First-principles data

formula & symmetry & functional & net spin moment [μB per atom] & expt. \\
\hline
NaZnSb & No. 62 & DFT-PBE & 0.00 & - \\
Cs3PtF & No. 63 & DFT (r2SCAN) & 0.00 & - \\
Fe2Si3 & No. 116 & DFT (r2SCAN) & 0.00 & - \\
Gd4N2S3 & No. 12 & DFT (r2SCAN) & 0.00 & - \\
CuFeSe2 & No. 111 & r2SCAN+rVV10 & 0.00 & - \\
TlSnSbSe3 & No. 173 & DFT (r2SCAN) & 0.00 & - \\
RbLi2ScF6 & No. 167 & DFT (r2SCAN) & 0.00 & - \\
alpha-Rb2Te & - & r2SCAN+rVV10 & 0.00 & - \\
CdVO3 & R-3c & DFT (r2SCAN) & 0.20 & CdVO3 (Pnma): net moment = 0.2 μB/atom (roughly, at 2 K, by SQUID magnetometry, on a polycrystal) \\
HgIBr & No. 62 & rev-vdW-DF2 & 0.00 & - \\
delafossite-type CuTaN2 & - & r2SCANh & 0.00 & - \\
Sr2AuTaO6 & No. 87 & DFT (r2SCAN) & 0.00 & - \\